Calculated properties

TPSS run on MoS₂Se₂W (space group P3m1), As on the Se site (As_Se) (next to 3 Mo), 1 in every 8 substituted finished: computed widest gap near the Fermi level = 0.708 eV, computed gap between filled and empty levels = 0.000 eV [observed: MoS2Se2W (alloy, P63/mmc): optical gap = 1.74 eV (nanostructure, UV-Vis absorbance)]
r²SCAN run on AlInS₃, Se on the S site (Se_S) (site 1 of 3) in a sheet, 1 in every 24 substituted finished: electron affinity = 4.49 eV
PBEsol+DMFT run on LiRuSiTa(110) (space group F-43m), d_slab = 6.4 Å finished: largest lasting moment of a d shell in the paramagnet = 0.104 μB, largest instantaneous moment of a d shell = 1.474 μB, mass enhancement of the quasiparticles = 1.042
PBEsol+SOC run on NdCuSi (space group P63/mmc), (11-20) surface, 4.1 Å film finished: work function = 3.64 eV
DFT-LDA run on HfS₃Se₃Zr₂, two-dimensional crystal finished: electron affinity = 5.41 eV
GGA-PBEsol run on NbTa₅W₆(001) (space group Immm), d_slab = 13.6 Å finished: surface energy = 3.17 J/m²
WC run on CGeSi₂ (space group Pmc2₁), Al on the Si site (Al_Si) (site 1 of 4), 1 in every 16 substituted finished: density of states within about 0.4 eV of the Fermi level = 0.117 states/eV per atom
r²SCAN run on N₅O₂Zr₅ (space group C2/m), neutral C at an interstitial site (Cᵢ), calculated in a cell of 36 atoms finished: largest shift of a host atom = 0.250 Å
GGA-PBEsol run on Pd2Si (space group P31m), In substituting for Pd (11-fold site), 1 in 18 finished: density of states within about 0.4 eV of the Fermi level = 0.200 states/eV per atom
r2SCAN+D3(BJ)-ATM run on Cl₆Li₂Te (space group P-31m) finished: volume = 23.3 Å³ per atom
r²SCAN run on Ir₃Mo (space group P6₃/mmc), In on the Mo site (In_Mo), In doping level: 16.7% finished: density of states within about 0.4 eV of the Fermi level = 0.496 states/eV per atom
GGA-PBEsol run on Al₃NbTi₂ (space group Cmmm) finished: elastic Debye temperature = 508.2 K
PET-OMat-S (machine-learned potential) run on As₂Au₃K₃ (space group R-3m) finished: formation energy = -0.50 eV per atom
r2SCAN+D3(BJ) run on NbW3S2Se6 (space group Imm2), neutral Se vacancy (site 1 of 3), 24-atom cell finished: density of states within about 0.4 eV of the Fermi level = 0.184 states/eV per atom
r2SCAN+rVV10 run on La₂N₃OTa(100) (space group Immm), d_slab = 5.9 Å finished: electron affinity = 1.95 eV
r²SCAN run on SnHgS2 (space group P-3m1), (11-20) surface, 10.9 Å film finished: surface energy = 0.36 J/m²